Computed values

According to rev-vdW-DF2, the lead zinc selenide Pb2ZnSe3 (space group No. 139) has a formation enthalpy of -0.46 eV/atom.
At the r2SCAN+rVV10 level, the tantalum molybdenum selenide TaMoSe4 (space group No. 8) shows a density of electronic states g(E) within roughly 0.2 eV on either side of the Fermi level of 0.495 states/eV per atom.
According to WC, TiNi (space group R-3m) (at 9 GPa) has a density of electronic states g(E) within roughly 0.2 eV on either side of the Fermi level of 1.147 states/eV per atom and a Fermi-surface average of v_F of 3.155 10⁵ m/s.
At the DFT-r2SCAN level, the gallium bromide Ga4Br7 (space group No. 166) ((0001) in-plane biaxial strain of +1.5%) shows an electron effective mass m* of 0.62 m_e.
At the r2SCAN+rVV10 level, 1T-tin diselenide shows a volume per atom of 26.3 Å3/atom. Measurements on it find a volume of 25.64 Å³/atom (diffraction).
According to DFT-PBE, indium monoselenide (space group No. 140) (remark: without LO-TO splitting) has a top zone-centre optical mode of 220 cm⁻¹. Experimentally, InSe (gamma (layered), R3m) has a highest zone-centre phonon of 227 cm⁻¹ (Raman).
At the GFN1-xTB (tight binding) level, the indium aluminum phosphide InAlP2 (space group No. 115) ((001) in-plane biaxial strain of +0.5%) shows a strain energy of 0.314 meV/atom and an average in-plane normal stress (+ tensile, − compressive) of 0.418 GPa.
At the PBE+U level, CsCoP3O9 (space group No. 1) shows a volume per atom of 16.9 Å3/atom.
At the MACE-MPA-0 (machine-learned potential) level, the gold indium sulfide AuInS2 (space group No. 156) shows an elastic constant C44 of 2.49 GPa.
At the DFT-PBE level, the lead aluminum titanium oxide PbAl2TiO6 (space group No. 121) (P = 10 GPa) shows a volume per atom of 9.9 Å3/atom.
According to DFT-PBEsol, WMoO6 (space group Pmma) has a volume per atom of 13.9 Å3/atom.
At the PET-OMAD-S (machine-learned potential) level, intermetallic PtAu (space group No. 123) ((110) in-plane biaxial strain of -1%) shows a lowest zone-centre optic mode frequency (negative when imaginary) of 104.6 cm⁻¹.
At the DFT-PBE level, PZT 50/50 (space group No. 25) (+1.5% biaxial strain in (010), no Poisson relaxation) shows a theoretical band-gap energy of 2.35 eV.
At the PET-OMat-S+D3(BJ) (machine-learned potential) level, the calcium cadmium zinc oxide CaCdZn2O4 (space group No. 38) ((010) in-plane biaxial strain of +3%) shows a volume per atom of 15.4 Å3/atom.
At the DFT-PBE level, Hf3TiO8 (space group P-43m) shows a G_H of 52.06 GPa, a Hill-averaged Young's modulus of 145.0 GPa, an elastic constant C11 of 376.0 GPa, an elastic constant C12 of 148.8 GPa and an elastic constant C44 of 28.99 GPa.
According to TPSS, PbInNH2 (space group No. 187) (remark: doubtful: it includes the strain energy of another functional's geometry) has a formation enthalpy of 0.62 eV/atom.
According to PET-OMat-S (machine-learned potential), alpha-cristobalite silica (space group No. 96) (under uniaxial strain of +1% in the [110] direction) has a volume per atom of 15.5 Å3/atom. In the lab, unstrained SiO2 (P41212) shows a volume of 14.27 Å³/atom (diffraction).
At the MACE-MPA-0 (machine-learned potential) level, intermetallic TaNbAl6 (space group No. 12) (C2/m ordered phase, 83% dissimilar pairs) shows a G_H of 116.7 GPa, a Hill-averaged Young's modulus of 281.9 GPa, a highest phonon frequency at q = 0 for the cell used in the calculation of 376.0 cm⁻¹ and a relative energy taking the C2/m atomic ordering with 50% unlike-species pairs as zero of 0.025 meV/atom.
According to MACE-MPA-0 (machine-learned potential), the potassium niobium sulfide KNbS3 (space group No. 160) (remark: without LO-TO splitting) has a top zone-centre optical mode of 364 cm⁻¹.
According to DFT (LDA), a 2D sheet of BiSbI6 (uniaxial Δa/a_0 = -1%, with a the shortest lattice vector) has an electron effective mass m* of 0.31 m_e.
At the DFT-HSE06 level, hexagonal diamond (carbon) shows a theoretical minimum vertical band gap of 6.321 eV. Experiment gives C (diamond, Fd-3m) a smallest direct gap of 7.4 eV (300 K).
According to DFT-PBE, Hf2TiCN2 (space group No. 156) has a formation enthalpy of -1.51 eV/atom.
At the DFT (LDA) level, GeSSe (space group P3m1) (-2% uniaxial strain along [11-20]) shows a volume per atom of 19.9 Å3/atom.
According to MACE-MPA-0 (machine-learned potential), intermetallic PdNi3 (space group No. 12) (remark: without LO-TO splitting) has a top zone-centre optical mode of 245 cm⁻¹.
At the DFT-PBE level, Ti5CN4 (space group No. 87) ((001) in-plane biaxial strain of +1.6%) shows a density of electronic states g(E) within roughly 0.2 eV on either side of the Fermi level of 0.403 states/eV per atom, a strain energy of 8.489 meV/atom and an average in-plane normal stress (+ tensile, − compressive) of 8.633 GPa.
At the revPBE level, LiAgCO3 (space group Cc) shows a theoretical minimum vertical band gap of 2.472 eV.
At the PET-OMat-S (machine-learned potential) level, TaCu (space group P63/mmc) shows an elastic constant C11 of 177.8 GPa, an elastic constant C12 of 200.7 GPa, an elastic constant C13 of 121.7 GPa, an elastic constant C33 of 236.3 GPa and an elastic constant C44 of 56.58 GPa.
At the DFT-r2SCAN level, CsCl-type LaHg ((001) in-plane biaxial strain of -1.5%) shows a ρ of 9.576 g/cm³, a mean nearest-neighbor separation of 3.370 Å, a shortest La–neighbor distance in the first coordination shell of 3.370 Å, a longest La bond length in the first coordination shell of 3.370 Å and a strain along the (001) plane normal of 2.183 %.
At the optB88-vdW level, MgO (space group Fm-3m) shows a volume per atom of 9.7 Å3/atom. Measurements on MgO (Fm-3m) find a volume of 9.31 Å³/atom (296 K, diffraction).
At the MACE-MPA-0 (machine-learned potential) level, the nickel molybdenum phosphide NiMoP2 (space group No. 194) (under uniaxial strain of +2.4% in the [0001] direction) shows a volume per atom of 13.4 Å3/atom.
According to PBE+U, the lanthanum lead hafnium oxide La2PbHfO6 (space group No. 148) has an electron effective mass m* of 2.15 m_e.
According to GFN1-xTB (tight binding), Ti3CN2 (space group No. 164) ((11-20) in-plane biaxial strain of +0.5%) has a strain energy of 0.765 meV/atom and an average in-plane normal stress (+ tensile, − compressive) of 2.107 GPa.